Simulation summary

Crystal  Symmetry  Case  Functional  Remark  Calculated band gap [eV]  measured
ordered MgAsS₂Br₀.₅Cl₀.₅  No. 8  -  hybrid DFT (HSE06)  -  2.1  -
ordered Sr₁.₅Ca₀.₅Mg  No. 123  on the lattice of Ba3CaMg2  SCAN  -  0.0  -
ordered W₀.₅Mo₀.₅SSe  No. 187  -  PBEsol+DMFT  -  0.9  W0.5Mo0.5SSe (alloy, P63/mmc): optical gap = 1.74 eV (nanostructure, UV-Vis absorbance)
Cs₂PbSb₂  No. 72  -  hybrid DFT (HSE06)  -  0.9  -
Ni₃In₂Bi  No. 191  -  HISS  -  0.0  -
Mg₃HfZr₂Ir₃Al₃  No. 44  -  evGW0@r2SCAN  -  1.6  -
RaMg₂S₂O  No. 71  -  HISS  -  3.6  -
4H-zinc monosulfide  -  +1.6% uniaxial strain along [0001]  WC  -  1.9  unstrained ZnS (4H, P63mc): band gap = 3.85 eV
elemental rhodium  No. 166  -  HSE12  -  0.0  Rh (Fm-3m): band gap = 0 eV (a metal, no gap)
zirconium diantimonide  No. 140  -  LAK  -  0.0  -
ordered W₀.₂Mo₀.₈  No. 166  -  hybrid DFT (HSE06)  -  0.0  -
InGa₅AlP₇  No. 160  -  DFT-LDA  -  1.1  -
ordered Sn₀.₅Si₀.₅O₂  No. 82  at 2.5 GPa  DSH  -  7.5  -
ordered Sn₀.₄Ge₀.₆Se₀.₂Te₀.₈  No. 44  -  evGW0@r2SCAN  doubtful: the gap is so narrow that the bands may be crossed or inverted  0.1  -
Mo2Ti3Mn  R-3m  on the lattice of Ta2Ti3Mn  DFT (PBEsol)  -  0.0  -
TiNb₂Mo₅  No. 139  -  hybrid DFT (HSE06)  -  0.0  -
LiIrAs₂O₆  No. 146  -  hybrid DFT (HSE06)  doubtful: it relaxed to a cell whose proportions differ from the given one's by over 8%  2.7  -
La₃In₂  No. 139  -  HSEsol  -  0.0  -
Ba₂HfSe₄  No. 139  +1.5% biaxial strain in the (001) plane  DD-RSH-CAM  -  1.4  -
Zn₂HfO₄  No. 227  -  RS-DDH  -  5.0  -
Ti₄ZnCoN₂  No. 38  -  hybrid DFT (HSE06)  -  0.0  -
palladium(II) selenate  No. 15  +3.6% uniaxial strain along [100]  DD-RSH-CAM  -  5.4  -
strontium metatantalate  No. 12  +3.6% shear strain between [100] and [010]  r2SCAN+D3(BJ)+SOC  -  4.7  unstrained SrTa2O6 (orthorhombic, Pnma): band gap = 4.4 eV
CoAl₇  No. 225  -  LDA (VWN)  -  0.0  -
TiSi2-type RuAl₂  -  at 2 GPa  HSE06@PBE  -  0.5  RuAl2 (Fddd) at ambient pressure: band gap = 0.3 eV (polycrystal, 95% dense, Arrhenius fit of resistivity above 500 K)
NbAu  No. 67  -  BLYP  -  0.0  -
KLi₂SbSeS₃  No. 8  -  hybrid DFT (HSE06)  -  2.9  -
Ba₂SrSb₂  No. 164  -  DFT-LDA  doubtful: the gap is so narrow that the bands may be crossed or inverted  0.1  -
ordered Mg₀.₅Cd₀.₅Se  No. 115  +1.5% biaxial strain in the (100) plane  hybrid DFT (HSE06)  -  2.2  -
ordered Cs₁.₅K₀.₅AuAs₀.₅P₀.₅  No. 6  -2% biaxial strain in the (001) plane  hybrid DFT (HSE06)  -  1.4  -
wurtzite AlN  P63mc  -  HSE12  -  6.1  band gap = 6.2 eV (wurtzite, 300 K, direct)
Zn2CdHgS3Se  Pm  -2.4% biaxial strain in the (001) plane  RS-DDH  -  1.6  -